Simulation summary

When TiSe2 (P-3m1) (on the lattice of HfSe2) is calculated with optB88-vdW, the mean Fermi velocity is 2.246 10⁵ m/s, the shear modulus (Hill average) is 14.73 GPa, the Young's modulus (Hill average) is 33.48 GPa, the elastic constant C11 is 73.00 GPa, the elastic constant C12 is 9.39 GPa and the elastic constant C13 is 2.43 GPa. In the lab, unstrained TiSe2 (P-3m1) shows a C11 of 120 GPa. In the lab, unstrained TiSe2 (trigonal, P-3m1) shows a C12 of 42 GPa (single crystal, inelastic neutron scattering).